[PBEsol on HSE06 bands+SOC] half-Heusler YPtSb, -0.75% strain applied along the [111] axis: isotropically averaged electron mobility μe at 300 K = 820.3 cm²/(V s), electron mobility along the stress direction at 300 K = 769.1 cm²/(V s), μn (⊥ stress, avg., 300 K) = 845.9 cm²/(V s), direction-averaged hole drift mobility at 300 K = 2284 cm²/(V s), μp (∥ stress, 300 K) = 3276 cm²/(V s), 300 K mobility of holes averaged over directions perpendicular to the stress = 1789 cm²/(V s) [experiment: YPtSb (F-43m): hole mobility = 164 cm²/(V s) (polycrystal, 92.4% dense, 1.8e+19 carriers per cm³, 300 K, Hall mobility, van der Pauw Hall effect)]
[PET-OMat-S (machine-learned potential)] In₄GaP₄As (I4̄m2), at a pressure of 1 GPa (remark: without LO-TO splitting): highest phonon wavenumber at q = 0 (without LO–TO splitting) = 331 cm^-1
[r2SCAN+SOC] NbTaMo4 (P3m1): DOS near EF (about ±0.2 eV) = 0.465 states/eV per atom
[HSEsol+SOC] Al₄BAs₃Sb₂ (Cm): calculated smallest direct gap = 1.266 eV, directionally averaged hole effective mass (harmonic mean) = 0.236 m_0